- HfTiGe2 [Amm2], +4.5% shear strain between [001] and [100]: MS2 calculated band-gap energy 0.00 eV
- ordered WS$_{0.75}$Se$_{1.25}$ [P3m1, no. 156], (0001) biaxial strain, ε = +2%: DFT-r2SCAN calculated band-gap energy 0.50 eV
- CdS [P63/mmc], +2% uniaxial strain along [11-20]: GW (G0W0@PBE) calculated band-gap energy 1.37 eV [experimental value: unstrained CdS (P63mc): band gap 2.42 eV]
- BiNbO$_4$ [Cmmm, no. 65], under 16 GPa pressure: DFT-PBEsol calculated band-gap energy 0.93 eV [experimental value: BiNbO4 (phase not stated) at ambient pressure: band gap 3.5 eV]
- CdSnS$_3$ [R$\bar{3}$, no. 148]: PBE+D3(BJ) calculated band-gap energy 0.54 eV
- HfSi$_2$O$_6$ [C222, no. 21], (100) biaxial strain, ε = -1.6%: WC calculated band-gap energy 5.19 eV
- SbBN$_2$ [Pmmn, no. 59], under 1.5 GPa pressure: DFT (LDA) calculated band-gap energy 0.00 eV
- BaTi$_3$O$_6$ [P4/mmm, no. 123], under 12 GPa pressure: DFT-PBEsol calculated band-gap energy 0.00 eV
- CaGa2H2 [P-3m1]: optB88-vdW calculated band-gap energy 0.00 eV
- Hf$_2$TiSnO$_8$ [P$\bar{4}$2m, no. 111]: DFT-PBE calculated band-gap energy 3.17 eV
- ordered Sb$_2$Se$_{1.5}$Te$_{1.5}$, 2D sheet, biaxially strained in plane by +3%: PBE+D3(BJ) calculated band-gap energy 0.45 eV
- PbFCl [F$\bar{4}$3m, no. 216]: GLLB-SC calculated band-gap energy 6.14 eV [experimental value: PbFCl (P4/nmm): band gap 5.2 eV (single crystal, reflection spectroscopy)]